Simulation summary

vdW-DF-cx run on orthorhombic ordered Ga1.5Al0.5BN3 (Amm2) finished: effective mass of electrons = 0.33 m_e
DFT (PBE) run on orthorhombic Zr3N2O3 (Cmcm), under biaxial strain of +1.2% in the (001) plane (remark: doubtful) finished: hole effective mass (harmonic mean over directions) = 1.007 m_e
PW91 run on 3C-SiC (F-43m), at 7.5 GPa (remark: without LO-TO splitting) finished: maximum zone-center phonon frequency (no LO-TO splitting) = 804 1/cm; vs expt.: SiC (3C (zinc blende), F-43m) at ambient pressure: highest zone-centre phonon 797.5 cm⁻¹ (292 K, FTIR reflectance)
DFT (PBE) run on rhombohedral Sc4In2AlN7 (R3m), +1.5% [0001] uniaxial strain finished: a-axis length = 3.195 Å, c-axis lattice parameter = 55.34 Å, crystallographic density Dx = 5.443 g/cm3, average nearest-neighbor distance = 2.243 Å, smallest first-neighbour distance of aluminum = 2.154 Å, maximum first-shell Al–neighbour separation r_max = 2.173 Å
WC run on hexagonal CaMgCuS3 (P-6) (remark: doubtful) finished: electronic density of states near the Fermi level (within about 0.4 eV) = 0.509 states/eV per atom
DFT (PBE) run on HfNF (F-43m), -1.2% uniaxial strain along [111] finished: theoretical direct gap Eg,dir = 4.051 eV
optB88-vdW run on rhombohedral ordered TiPtGe0.5Si0.5 (R3m), under biaxial strain of +1% in the (11-20) plane finished: hole effective mass (harmonic mean over directions) = 0.701 m_e
DFT (PBEsol) run on tetragonal BaAg2GeS4 (I-42m), under biaxial strain of +3% in the (001) plane (remark: doubtful: the gap is so narrow that the bands may be inverted) finished: effective mass of electrons = 0.19 m_e
r2SCAN+rVV10 run on monoclinic AuInSn (Cm) finished: electronic density of states near the Fermi level (within about 0.2 eV) = 0.304 states/eV per atom
MACE-MPA-0 (machine-learned potential) run on cubic Ba (Im-3m) finished: compression modulus = 12 GPa; vs expt.: bulk modulus 10.3 GPa (bcc, 298 K, annealed)
GFN1-xTB (tight binding) run on rhombohedral ordered Ge0.2Si0.8 (R-3m), under biaxial strain of -1% in the (0001) plane finished: V/N = 22.1 Å^3/atom
PBE+U run on KFeSi2O6 (C2/c) finished: magnetic moment = 0.00 μ_B/atom
LDA (VWN) run on Ti2CSi (R-3m), at 2 GPa finished: electronic density of states near the Fermi level (within about 0.2 eV) = 0.464 states/eV per atom, mean Fermi velocity ⟨vF⟩ = 3.912 10⁵ m/s
DFT (PBE) run on orthorhombic Mn7FeNi8 (Fmmm) finished: magnetic moment = 2.15 μ_B/atom
DFT (PBEsol) run on TiSiC2 (P3m1) finished: hole effective mass (harmonic mean over directions) = 0.330 m_e
DFT-LDA run on rhombohedral PbZnS2 (R-3m) finished: V/N = 23.5 Å^3/atom
DFT (PBE) run on monoclinic NaOH, under biaxial strain of +2.25% in the (010) plane (remark: doubtful) finished: hole effective mass (harmonic mean over directions) = 1.360 m_e
DFT (PBE) run on 8H-ZnS (P63mc), +4.5% [0001] uniaxial strain finished: mean lateral strain ε_lat = -0.925 %
DFT (PBE) run on orthorhombic Ti4Cr2AlSn4 (Immm) finished: a-axis length = 5.656 Å, unit cell dimension b = 8.877 Å, c-axis lattice parameter = 16.35 Å
DFT (PBEsol) run on Cd2Sn2STe3 (Pmmm) finished: heat of formation = -0.31 eV per atom
DFT (PBEsol) run on Ge4Sb2BrI (Cm) finished: V/N = 26.4 Å^3/atom
GFN1-xTB (tight binding) run on monoclinic ordered AlP0.25As0.75 (Cm) finished: V/N = 21.5 Å^3/atom
B3LYP run on trigonal CaZn2P2 (P-3m1) finished: theoretical direct gap Eg,dir = 2.273 eV
LAK run on Pb2Si (Imm2), -0.75% uniaxial strain along [100] finished: theoretical Eg = 0.00 eV